Ni2AlSe2 [I4/mmm] by DFT (PBE) → volume 17.7 Å³/atom
FeNi9 [P-6m2] by DFT (PBE) → volume 11.0 Å³/atom
PbSi4C3Ge2 [R3m], at a pressure of 6 GPa by r2SCAN+rVV10 → volume 14.3 Å³/atom
RuCuAl4 [P4/mmm] by SevenNet-l3i5 (machine-learned potential) → volume 16.8 Å³/atom
CuAu-ordered Ga0.5Al0.5As, under biaxial strain of -2% in the (001) plane by PET-OMat-S (machine-learned potential) → volume 23.1 Å³/atom
AlN by DFT (PBE) → volume 10.7 Å³/atom [experiment: volume 10.43 Å³/atom (diffraction)]
NdLaCo10 [Pmmm], under biaxial strain of -1.5% in the (100) plane by MACE-MPA-0 (machine-learned potential) → volume 14.2 Å³/atom
A15 Ta3Si by DFT (PBEsol) → volume 16.3 Å³/atom
tetragonal PbTiO3 [P4mm] by DFT (PBE) → volume 14.1 Å³/atom [experiment: volume 12.66 Å³/atom (90 K, diffraction)]
NaZnHBr2 [Pmmm] by DFT (PBE) → volume 20.8 Å³/atom
In2GaAlO6 [R3], under biaxial strain of -1.2% in the (0001) plane by DFT (PBEsol) → volume 10.7 Å³/atom
ZnZrCSe [P3m1] by vdW-DF → volume 21.4 Å³/atom
Zr3S4 [Cmmm], under biaxial strain of -3% in the (100) plane by PET-OMat-S (machine-learned potential) → volume 19.0 Å³/atom
zinc-blende HgTe, under uniaxial strain of +0.8% in the [001] direction by DFT (PBEsol) → volume 34.7 Å³/atom [experiment: unstrained HgTe (F-43m): volume 34.01 Å³/atom (diffraction)]
KRbMn2F6 [Fm-3m], under biaxial strain of +2.25% in the (001) plane by DFT (PBE) → volume 16.1 Å³/atom
WTaCo6 [P-6m2], at a pressure of 20 GPa by DFT (PBE) → volume 11.0 Å³/atom
ScBi2AlO6 [R3] by SCAN → volume 12.3 Å³/atom
InGa2N3 [Cm], under uniaxial strain of -1% in the [010] direction by DFT (PBEsol) → volume 12.6 Å³/atom
LaAsO4 [I41/amd], at a pressure of 16 GPa by PET-OMat-S+D3(BJ) (machine-learned potential) → volume 13.5 Å³/atom
Th2Ag [I4/mcm] by r2SCAN meta-GGA → volume 28.0 Å³/atom [experiment: volume 28.06 Å³/atom (diffraction)]
NiBe [Pm-3m] by DFT (PBE) → volume 8.9 Å³/atom
NbW2Mo [Pm] by MACE-MPA-0 (machine-learned potential) → volume 16.4 Å³/atom
Ti2AlSn [P63/mmc] by PET-OMat-S (machine-learned potential) → volume 18.7 Å³/atom
YAl5N6 [R32] by DFT (PBE) → volume 11.2 Å³/atom